Calculated properties

PbSi3C2Ge2 (space group P3m1) by rev-vdW-DF2 -> density of states within about 0.2 eV of the Fermi energy 0.189 states/eV per atom
SnHfS2Se2 (space group P3m1), at the lattice parameters of SnPtS2Se2 by PBE+D3(BJ) -> bulk modulus K 65 GPa
CaCdGe (space group P-62m) by r2SCAN (remark: doubtful: it includes the strain energy of another functional's geometry) -> heat of formation -0.56 eV per atom
Al8P3As5 (space group Pm), ε_[001] = -2.4%, uniaxial by LDA -> volume 21.1 Å3/atom
manganese aluminum tantalum oxide Mn2AlTaO6 (space group Fm-3m), at the lattice parameters of Mg2AlTaO6 by PBEsol -> harmonic mean of the directional hole effective masses 1.482 m₀, highest spin magnetic moment among all atomic sites 4.538 μB
W4SeS7 (space group Cm), -3% equibiaxial strain in (100), other strain components zero by r²SCAN+rVV10 (remark: doubtful) -> average electron effective mass 0.44 m₀
orthorhombic lead zirconate by r2SCAN -> volume 14.4 Å3/atom; vs measured: volume 14.25 Å³/atom (300 K, diffraction)
K2GeAs2 (space group Ibam), +3% biaxial strain in the (001) plane by GLLB-SC (remark: doubtful) -> average electron effective mass 1.31 m₀